We ran r²SCAN+rVV10 on TbCoO3 (space group Pnma) and found that its electron effective mass for density of states calculations is 3.51 mₑ, its hole density-of-states effective mass is 6.00 mₑ, its smallest vertical gap to the next band up among states near the conduction band edge is 0.00 eV, its electron effective mass in the lightest direction is 1.16 mₑ, its m*e along the heaviest axis is 12.21 mₑ and its energy separation between the CBM and the opposite-spin conduction band edge is 0.00 eV.
We ran r²SCAN+rVV10 on the (10-1) surface of NaTl(SO4)2 (space group C2/m) (atoms: as cut) and found that its IE (semilocal DFT) is 7.95 eV and its semilocal EA is 5.32 eV.
When MgB2O4 (space group C2/c) is calculated with DFT (r2SCAN), the V/N is 7.8 Å^3/atom.
When Ca4Ti4O11 (space group P1) is calculated with DFT (r2SCAN) (remark: with most of the surface rearranged), the equilibrium crystal shape (ECS) elongation is 1.08, the flatness of the crystal's equilibrium form is 1.008, the relative area of the most exposed facet family in the Wulff construction is 13 %, the Wulff-averaged surface energy is 1.13 J/m2, the E_form (5 nm NP) is -3.195 eV per atom and the equilibrium morphology sphericity is 0.95.
When PtIn6Ge2O9 (space group Fm-3m) is calculated with derived from HSE06, and from the study of doping limits (r²SCAN, against HSE06's band edges), the energy difference between the n-type and p-type doping limits is 1.84 eV.
When the (10-10) surface of Zr5Sb3N (space group P63/mcm) is calculated with DFT (r2SCAN) (remark: on (10−10), next to Zr), the r2SCAN activation energy for dissociation of adsorbed H2 is 0.11 eV, the transition-state (TS) energy for H2 splitting at the r2SCAN level is -0.13 eV and the E_ads(dissociated H2, adjacent fragments, r2SCAN) is -1.94 eV.
When CaAl2O4 (P21/c) is measured, the density is 2.98 g/cm³ (printed as relative density). We ran DFT (r2SCAN) on CaAl2O4 (space group P21/m) and found that its density ρ is 3.63 g/cm^3, its energy relative to the most stable decomposition products is -11 meV per atom and its cohesive energy is 6.27 eV per atom.
We ran r²SCAN+rVV10 on BaZr(AsO4)2 (space group C2/m) and found that its V/N is 15.6 Å^3/atom.
When Pb2VO2(SeO3)2Cl (space group P21) is calculated with evGW0 from r²SCAN, the smallest direct gap from eigenvalue self-consistent GW0 is 3.78 eV.
When La5PtSe4 (space group I4/mmm) is calculated with hybrid DFT (HSE06), the magnetization M is 0.00 μ_B/atom.
When NeMo12N9 (space group Imm2) (NM calculation) is calculated with DFT (r2SCAN), the V/N is 11.2 Å^3/atom.
When RhIn3 (space group P42/mnm) is calculated with DFT (r2SCAN), the equilibrium crystal shape (ECS) elongation is 1, the flatness of the crystal's equilibrium form is 1.061, the relative area of the most exposed facet family in the Wulff construction is 55 %, the Wulff-averaged surface energy is 0.87 J/m2, the E_form (5 nm NP) is -0.240 eV per atom and the equilibrium morphology sphericity is 0.95.
When Al32C (space group Pm-3m) (NM calculation) is calculated with DFT (r2SCAN), the V/N is 15.6 Å^3/atom.
When the (10-14) surface of CdIn2SnO6 (space group R3) is calculated with DFT (r2SCAN), the surface energy is 1.24 J/m2.
We ran the study of a defect (r²SCAN+rVV10, against HSE06's band edges) on Ge on S's site in MoS2 (space group P63/mmc) and found that its defect formation energy E_f (EF at midgap, most favorable chemical potentials) is 1.80 eV.
We ran DFT (r2SCAN) on ordered Cd0.2Zn0.8O (space group I-4m2) and found that its electron effective mass for density of states calculations is 0.15 mₑ, its hole density-of-states effective mass is 3.71 mₑ, its smallest vertical gap to the next band up among states near the conduction band edge is 2.08 eV, its electron effective mass in the lightest direction is 0.16 mₑ, its m*e along the heaviest axis is 0.16 mₑ and its energy separation between the CBM and the opposite-spin conduction band edge is 0.00 eV.
We ran DFT (r2SCAN) on the (001) surface of Sn3SiO5 (space group Cc) (remark: perhaps lowered by a distortion) and found that its surface energy is 0.38 J/m2.
We ran DFT (r2SCAN) on the (210) surface of PaTiTc2 (space group Fm-3m) and found that its surface energy is 1.78 J/m2.
Measurements on TbCuW2O8 (P-1) find a volume of 12.75 Å³/atom (diffraction). We ran DFT (r2SCAN) on TbCuW2O8 (space group P-1) and found that its V/N is 12.4 Å^3/atom.
We ran DFT (r2SCAN) on ErZr3Ir2 (space group Fd-3m) and found that its density ρ is 10.79 g/cm^3, its energy relative to the most stable decomposition products is 157 meV per atom and its density of states at the Fermi energy is 1.01 per eV per atom.
When the (011) surface of HfNb2C2 (space group Immm) is calculated with RPA, on RPBE's structures, the CO adsorption energy E_ads calculated within the random-phase approximation (RPA) is -1.98 eV.
When the (150) surface of La2AgN (space group Cmcm) is calculated with DFT (r2SCAN), the electron work function is 2.55 eV.
When ullmannite-type PdSbSe is calculated with DFT (r2SCAN), the ΔHf is -0.44 eV per atom.
When Y3Rh5Ga2 (space group P4/mbm) is calculated with DFT (r2SCAN), the ΔHf is -0.87 eV per atom.
We ran DFT (r2SCAN) on the (010) surface of Y2ThIr (space group Pnma) and found that its surface energy is 1.04 J/m2.
We ran DFT (PBEsol) on CuCoO2 (space group P63/mmc) and found that its ΔHf is -0.93 eV per atom.
We ran DFT (r2SCAN) on Hf2TiO6 (space group P21/c) and found that its rigidity modulus is 82 GPa and its modulus of elasticity is 216 GPa.
When the (110) surface of GaSb is calculated with r²SCAN+rVV10, the surface energy is 0.69 J/m2.
We ran the study of adsorption in HSE06 (starting from r²SCAN's structures) on the (20-1) surface of Hf2CuGe2 (space group C2/m) and found that its HSE06 adsorption energy of H is -0.606 eV, its CO adsorption energy (HSE06) is -1.03 eV and its HSE06-calculated ΔE_H* − ΔE_CO* is 0.42 eV.
We ran DFT (r2SCAN) on U2Mo (space group Fmmm) and found that its density ρ is 16.81 g/cm^3, its energy relative to the most stable decomposition products is 88 meV per atom, its cohesive energy is 5.43 eV per atom and its density of states at the Fermi energy is 1.53 per eV per atom.
When Mg4ZrN4 (space group P-1) is calculated with hybrid DFT (HSE06), the V/N is 12.7 Å^3/atom.
We ran DFT (r2SCAN) on the (211) surface of C16 Zr2Ni (space group I4/mcm) (no spin) and found that its surface energy is 1.86 J/m2.